Simulation summary

Calculations on Cd1 Mg15 O16 (space group #123) with HSE yield a calculated band gap of 3.53 eV.
Calculations on Ba2 F4 O3 W1 (space group #9) with HSE yield a calculated band gap of 5.34 eV.
Calculations on thallium gallium diselenide (space group #140) with HSE yield a calculated band gap of 0.93 eV. In the lab, TlGaSe2 (C2/c) shows a band gap of 1.93 eV (indirect).
With HSE, we obtain for In2 Se2 Te1 (space group #166) a calculated band gap of 0.00 eV.
Calculations on cubic potassium fluorosilicate with r²SCAN yield a calculated band gap of 8.60 eV. As measured, it has an optical gap of 9.6 eV (powder, 7.3 K, exciton peak in synchrotron VUV luminescence excitation spectrum).
With HSE, we obtain for Al1 O5 Sc1 Sr2 (space group #46) a calculated band gap of 4.91 eV.
With G0W0 with spin-orbit coupling, we obtain for As4 Cd1 Mg1 (space group #7) a calculated band gap of 1.90 eV.
Calculations on Bi2 S1 Se2 (space group #165) with HSE yield a calculated band gap of 0.94 eV.
Calculations on B3 Ba2 N3 O3 Sr1 (space group #9) with HSE yield a calculated band gap of 4.05 eV.
With HSE, we obtain for H2 O4 Pb3 (space group #82) a calculated band gap of 3.29 eV.
With HSE, we obtain for Cu2 Li2 Si1 Te4 (space group #62) a calculated band gap of 1.28 eV.
Calculations on K3NaCu4Se4 (space group Pmm2) with optB86b-vdW yield a calculated band gap of 1.46 eV.